Hf4NbMoC6 (hafnium niobium molybdenum carbide) (space group C2/m, monoclinic) was studied in r2SCAN+rVV10+SOC, where its electronic density of states near the Fermi level (within about 0.4 eV) equals 0.248 states/eV per atom.
Pb2GeSi5 (space group P3m1, trigonal) was studied in PET-OMat-S (machine-learned potential), where its compression modulus equals 55 GPa.
Within HSE06 hybrid DFT, KGaC (space group P63/mmc) is found to have a calculated bandgap of 0.68 eV.
CdMg4O5 (space group I-4m2) was studied in MACE-MPA-0 (machine-learned potential), where its cell volume per atom equals 13.0 Å³/atom.
In6PSb5 (space group C222, orthorhombic) (under 2 GPa pressure) was studied in DFT (PBEsol) (remark: without LO-TO splitting), where its top zone-centre optical mode equals 302 1/cm.
Within BEEF-vdW, CuHg2InTeS3 (space group P1, triclinic) (at the lattice parameters of CuHg2GaTeS3) is found to have a calculated bandgap of 0.00 eV.
Within vdW-DF2, K2SCl4 (space group I4/mmm) is found to have a calculated bandgap of 1.83 eV.
Within PET-OMAD-S (machine-learned potential), SbSe5 (space group P2/m, monoclinic) is found to have a highest Γ-point phonon frequency of the simulation cell of 200.2 1/cm.
SiGe (space group P6_3mc, hexagonal) (-0.5% equibiaxial strain in (10-10)) was studied in PET-MAD-S 1.6 (machine-learned potential), where its cell volume per atom equals 21.3 Å³/atom.
NiWO4 (space group P2/c) (-0.75% biaxial strain in the (010) plane) was studied in r2SCAN+rVV10 (remark: not the ground state), where its maximum atom-resolved spin moment equals 1.666 μB, its strain energy per atom equals 1.115 meV atom⁻¹ and its mean in-plane stress σ_∥ (positive = tensile) equals -2.300 GPa. When NiWO4 (P2/c) is measured, the ordered moment is 2.25 μB (for Ni, by neutron diffraction, on a single crystal).
Within HSEsol, the Ti-Cu-Al compound TiCu4Al (space group Cmmm, orthorhombic) (remark: without LO-TO splitting) is found to have a top zone-centre optical mode of 318 1/cm.
NaCd2AlSe3S (space group Cm, monoclinic) was studied in r2SCAN+D4, where its mean electronic dielectric constant ε_∞ equals 5.113 and its long-wavelength refractive index n_∞ averaged over polarisation directions equals 2.261.